MgCaTe2 (space group P4/mmm) by PET-OMat-S (machine-learned potential) => bulk modulus 42 GPa
C2MoN2Ti3 (space group Cmmm, No. 65) by r²SCAN-L => energy of formation -1.2 eV per atom
HfNiSi (space group P4/nmm, No. 129) by PET-OMat-S (machine-learned potential) => volume 15 Å³ per atom
CuLiMgZn (space group F-43m, No. 216) by SCAN (remark: doubtful: it includes the strain energy of another functional's geometry) => energy of formation -0.1 eV per atom
Pt2S2Te4Zr (space group P3m1, No. 156), at 0.5 gigapascals by rVV10 => volume 25 Å³ per atom
Ba2HfPtO6 (space group Fm-3m) by DFT-PBEsol => computed band gap 1.8 eV
HgPbF6 (space group R-3) by PET-OMat-S (machine-learned potential) (remark: doubtful: it relaxed to a cell whose proportions differ from the given one's by over 8%) => volume 18 Å³ per atom
VRu2Zn (space group Fm-3m), at 10 GPa by HISS (remark: without LO-TO splitting) => top optical phonon 267 cm⁻¹
Ag3AuSe2 (space group R32) by r²SCAN+D4 => volume 25 Å³ per atom [lab value: Ag3AuSe2 (I4132): volume = 20.52 Å³/atom (diffraction)]
B2 CoGa (space group Pm-3m, No. 221), +2.25% [001]/[110] shear strain by SevenNet-l3i5 (machine-learned potential) => lowest optical phonon at the zone centre (negative if imaginary) 224.1 cm⁻¹
AlAsHNa (space group P63mc, No. 186), at 9 gigapascals by hybrid DFT (HSE06) => volume 16 Å³ per atom
Re3S5Se (space group P3m1, No. 156) by r²SCAN+D3(BJ) => volume 18 Å³ per atom
Al5As3InSb3 (space group P3m1, No. 156) by DFT-PBEsol => energy of formation -0.2 eV per atom
Mo4Se5STe2 (space group P1) by r²SCAN+D3(BJ)+SOC => mean electron mass 0.65 electron masses
ScRhZn2 (space group I4/mmm) by DFT-PBEsol => elastic Debye temperature 338.1 K
Y2Au2In (space group Cmmm) by optPBE-vdW => energy of formation -0.8 eV per atom
C2N3Ta2V3 (space group P-6m2, No. 187) by hybrid DFT (HSE06) => density of states within about 0.2 eV of the Fermi level 0.371 states/eV per atom
Sc2RuPd (space group Fm-3m) by r²SCAN+SOC => computed band gap 0.0 eV
As4Au4Ca3Sr (space group C2/m, No. 12) by DFT (r2SCAN) => highest zone-centre vibration of the computed cell 209.8 cm⁻¹
GaAl5As6 (space group P-4m2), on the lattice of GaAl5P6 by hybrid DFT (HSE06) => computed smallest direct gap 1.904 eV
MgSc3O (space group Pm-3m), +3% shear strain between [110] and [001] by HSE12 => lowest optical phonon at the zone centre (negative if imaginary) 215.1 cm⁻¹
TiAu2 (space group I4/mmm), -2.4% biaxial strain in the (100) plane by AM05 => net moment 0.1 μB per atom
AlBiO4 (space group Cmmm, No. 65) by hybrid DFT (HSE06) => lattice constant a 6.439 Å, lattice constant b 6.540 Å, lattice constant c 3.142 Å, density 7.529 g/cm³, mean distance to the nearest neighbour 1.943 Å, mean distance from Bi to its 6 nearest neighbours 2.074 Å
AlGa3N4 (space group Pmm2, No. 25) by BEEF-vdW => lowest optical phonon at the zone centre (negative if imaginary) 140.1 cm⁻¹